LDA gives a (111) surface slab of NiAs2 (t ≈ 10 Å, outermost As atoms replaced with Bi) a computed electronic band gap of 0.00 eV.
BLYP gives Ni2AgSn (#225) a computed electronic band gap of 0.00 eV.
PW91 predicts that MgZnTe2 (R3m) has a computed electronic band gap of 1.39 eV.
PBEsol gives orthorhombic CaF2 a computed electronic band gap of 7.70 eV. In experiments on CaF2 (fluorite, Fm-3m), the band gap is 12.0 eV.
PBEsol gives Sc2TaNbO8 (#82) a computed electronic band gap of 3.39 eV.
HSE06 predicts that half-Heusler TiPtGe (#216) has a computed electronic band gap of 1.65 eV.
PBE gives Ta2NbC3(0 0 1) (#139) (t_film = 13.3 Å) a computed electronic band gap of 0.00 eV.
PBE predicts that GaAlNP(11-20) (#156) (t_film = 10.6 Å) has a computed electronic band gap of 0.42 eV.
PBEsol predicts that a (100) surface slab of Li2VO2F (approximately 9 Å thick, indexed in the ordered unit cell, with Fe on the outermost V sites) has a computed electronic band gap of 0.00 eV.
PBEsol predicts that a (100) surface slab of CoP (ca. 8 Å thick) has a computed electronic band gap of 0.00 eV.
HSE06 gives CdTe(1 1 0) (t_film = 4.7 Å) a computed electronic band gap of 2.69 eV. Experimentally, bulk CdTe (F-43m) has a band gap of 1.5 eV (bulk).
HSE06@PBE gives PbC2O4 (#2) a computed electronic band gap of 4.11 eV.
PBEsol predicts that a (100) surface slab of MnP (t ≈ 8 Å, outermost P atoms replaced with B) has a computed electronic band gap of 0.00 eV.
HSE06@PBE predicts that vacancy-ordered double perovskite Cs2PtBr6(1 1 0) (#225) (t_film = 7.5 Å) has a computed electronic band gap of 2.73 eV. Measurements on bulk Cs2PtBr6 (Fm-3m) find an optical gap of 1.88 eV (powder).
PBE gives the (001) surface of NaLuO2 (I41/amd) (5.0 Å film) a computed electronic band gap of 2.86 eV.
HSE06 gives alpha-PbF2 (#62) a computed electronic band gap of 5.72 eV. In the lab, PbF2 (Fm-3m) shows a band gap of 5.84 eV (298 K, reflectance).
PBEsol+D3(BJ) predicts that a 2D sheet of 1T-SnSe2 (#164) (4 ML) has a computed electronic band gap of 0.65 eV. Measurements on SnSe2 (P-3m1) find a band gap of 1.0 eV (n-type).
HSE06@PBE gives Pb2SeTe(0 0 1) (#2) (t_film = 14.5 Å) a computed electronic band gap of 0.95 eV. In the lab, bulk PbSe0.5Te0.5 (alloy, Fm-3m) shows a band gap of 0.3 eV (300 K, optical gap).
GFN1-xTB (tight binding) predicts that SiGe3 (#115) has a computed electronic band gap of 0.20 eV.
HSE06@PBE gives the (10-10) surface of HgSe (P3221) (8.7 Å film) a computed electronic band gap of 1.79 eV. Measurements on bulk HgSe (F-43m) find a band gap of 0.0 eV (zero-gap material).
r2SCAN predicts that CoMoSi4 (#65) has a computed electronic band gap of 0.00 eV.
HSE06@PBE predicts that a sheet of In2SeS (R3m) (2 layers) has a computed electronic band gap of 1.80 eV.
HSE06 gives the (11-20) surface of BeZnO2 (P3m1) (4.5 Å film) a computed electronic band gap of 4.27 eV.
HSE06@PBE gives InGaP2(11-20) (#156) (t_film = 6.0 Å) a computed electronic band gap of 1.73 eV. When InGaP2 (phase not stated) is measured, the band gap is 1.83 eV (p-type).
vdW-DF-C09 predicts that a 2D sheet of α-PbO (#129) (1-layer-thick film) has a computed electronic band gap of 2.63 eV. As measured, PbO (P4/nmm) has a band gap of 1.94 eV (an indirect gap, at 300 K, by optical absorption, on a single crystal).
PBE gives LiCuS(11-20) (#194) (t_film = 5.8 Å) a computed electronic band gap of 1.95 eV. Experimentally, LiCuS (phase not stated) has an optical gap of 2.5 eV (assuming forbidden direct transition, sputtered film, optical transmission and reflection).
LDA gives a 2D sheet of WMoSeTe3 (#6) (1-layer-thick film) a computed electronic band gap of 1.12 eV.
WC gives 1T-PtSSe a computed electronic band gap of 0.00 eV.
HSEsol gives MgZnCdO3 (#8) a computed electronic band gap of 2.29 eV.
LDA gives a 2D sheet of WMoTe4 (#8) (4 ML) a computed electronic band gap of 0.87 eV.
HSE06@PBE predicts that Al3As2PO12 (#5) has a computed electronic band gap of 6.04 eV.
PBE0@PBE predicts that the (11-20) surface of CdZnSSe (P3m1) (8.1 Å film) has a computed electronic band gap of 3.69 eV. Measurements on Cd0.5Zn0.5S0.5Se0.5 (wurtzite, P63mc) find a band gap of 2.45 eV (film, 300 K, optical transmission).